Calculated properties

Ti4Fe3CoH (I4mm, #107) by r2SCAN -> volume per atom 12.1 Å3/atom
Lu2O2Te (I4/mmm) by r2SCAN -> volume per atom 18.1 Å3/atom
HfMoO4(TeO3) (P3m1, #156) by r2SCAN+D4 -> volume per atom 14.5 Å3/atom
EuB2O4 (C2/c) by r2SCAN -> volume per atom 12.2 Å3/atom; vs lab value: EuB2O4 (Pbcn): volume = 12.34 Å³/atom (diffraction)